Calculated properties

At the PBE+D3(BJ) level, 1T-SnSSe shows a compression modulus of 36 GPa. According to EAM (force field), PdNi (space group P4/nmm, No. 129) has a compression modulus of 159 GPa. At the PET-OMat-S (machine-learned potential) level, Ga<sub>3</sub>In<sub>4</sub>As<sub>3</sub>Sb<sub>4</sub> (space group Cm, No. 8) shows a compression modulus of 44 GPa. According to PET-OMat-S+D3(BJ) (machine-learned potential), Ga<sub>2</sub>InP<sub>3</sub> (space group P6<sub>3</sub>mc, No. 186) has a compression modulus of 75 GPa. According to SevenNet-0 (machine-learned potential), MgB<sub>2</sub>TiO<sub>6</sub> (space group R-3, No. 148) has a compression modulus of 127 GPa. At the PBE+D4 level, indium(II) telluride (InTe) (space group P6<sub>3</sub>/mmc, No. 194) (external pressure of 2 GPa) shows a compression modulus of 37 GPa. In experiments on InTe (I4/mcm), the bulk modulus is 28.7 GPa (high-pressure diffraction). According to Stillinger-Weber (force field), ordered Hg<sub>0.8</sub>Zn<sub>0.2</sub>S (space group R3m, No. 160) has a compression modulus of 77 GPa. According to PBE+D3(BJ), 1T-titanium(IV) selenide has a compression modulus of 44 GPa. According to PET-OMat-S (machine-learned potential), GeSi<sub>11</sub> (space group R3, No. 146) has a compression modulus of 85 GPa. At the PET-OMat-S (machine-learned potential) level, ordered W<sub>0.6</sub>Mo<sub>0.4</sub>N (space group Amm2, No. 38) shows a compression modulus of 356 GPa. At the PBEsol+D3(BJ)+SOC level, ordered AlAs<sub>0.5</sub>Sb<sub>0.5</sub> (space group P-4m2, No. 115) (with the lattice vectors of Ga<sub>2</sub>AsSb) shows a compression modulus of 71 GPa. According to PBE+D3(BJ), ordered GaTe<sub>0.5</sub>Se<sub>0.5</sub> (space group R3m, No. 160) has a compression modulus of 29 GPa. According to PET-MAD-S 1.6 (machine-learned potential), body-centered tetragonal elemental tin (space group I4/mmm, No. 139) has a compression modulus of 43 GPa. As measured, it has a bulk modulus of 56.65 GPa (body-centered tetragonal, high-pressure phase, extrapolated to zero pressure, diamond anvil XRD). According to PET-OMAD-S (machine-learned potential), Ti<sub>4</sub>Mo<sub>3</sub>N<sub>7</sub> (space group C2/m, No. 12) has a compression modulus of 279 GPa. According to LDA, In3GaSb4 (space group P-43m) has a compression modulus of 48 GPa. At the PBEsol level, CsCl-type PdCa shows a compression modulus of 63 GPa. According to PET-OMAD-S (machine-learned potential), HfVCN (space group R3m, No. 160) has a compression modulus of 267 GPa. According to EAM (force field), L10 PtNi has a compression modulus of 215 GPa. According to PET-OMat-S (machine-learned potential), BiCdLi (space group F-43m, No. 216) (with the lattice vectors of LiMgBi) has a compression modulus of 40 GPa. At the MACE-MPA-0 (machine-learned potential) level, HfSi5N8 (space group Pm) shows a compression modulus of 205 GPa. At the PET-OMAD-S (machine-learned potential) level, ordered Hf<sub>1.5</sub>Zr<sub>1.5</sub>Al<sub>3</sub>C<sub>5</sub> (space group P-3m1, No. 164) shows a compression modulus of 195 GPa. According to PET-OMat-S (machine-learned potential), yttrium(III) fluoride (YF<sub>3</sub>) (space group Pm-3m, No. 221) has a compression modulus of 72 GPa. At the PET-OMat-S (machine-learned potential) level, InGaO3 (space group P63/mmc) shows a compression modulus of 166 GPa. At the PET-OMat-S (machine-learned potential) level, Bi<sub>3</sub>PdPt<sub>2</sub>Lu<sub>3</sub> (space group Imm2, No. 44) shows a compression modulus of 88 GPa. At the PW91 level, lead hafnium oxide (PbHfO<sub>3</sub>) (space group Pm-3m, No. 221) (with the lattice vectors of PbTiO<sub>3</sub>) shows a compression modulus of 303 GPa. Experimentally, unstrained PbHfO3 (orthorhombic perovskite, Pbam) has a bulk modulus of 142 GPa. At the SevenNet-l3i5 (machine-learned potential) level, InTi<sub>3</sub>N<sub>4</sub> (space group Pm-3m, No. 221) shows a compression modulus of 280 GPa. At the SevenNet-l3i5 (machine-learned potential) level, GaInAlN<sub>3</sub> (space group I4mm, No. 107) shows a compression modulus of 173 GPa. At the GFN1-xTB (tight binding) level, ordered Ge<sub>0.25</sub>Si<sub>0.75</sub> (space group Fmm2, No. 42) shows a compression modulus of 75 GPa. At the PBEsol+D3(BJ)+SOC level, zinc-blende ZnSe (space group F-43m) shows a compression modulus of 70 GPa. As measured, ZnSe (F-43m) has a bulk modulus of 61.8 GPa. According to SevenNet-l3i5 (machine-learned potential), ordered InGa<sub>0.5</sub>Al<sub>0.5</sub>Se<sub>3</sub> (space group R3, No. 146) has a compression modulus of 60 GPa. According to SevenNet-l3i5 (machine-learned potential), WVC (space group P3m1, No. 156) has a compression modulus of 260 GPa. At the r²SCAN level, PtNi<sub>3</sub> (space group Pm-3m, No. 221) (with the lattice vectors of Ni<sub>3</sub>Fe) (remark: doubtful) shows a compression modulus of 348 GPa.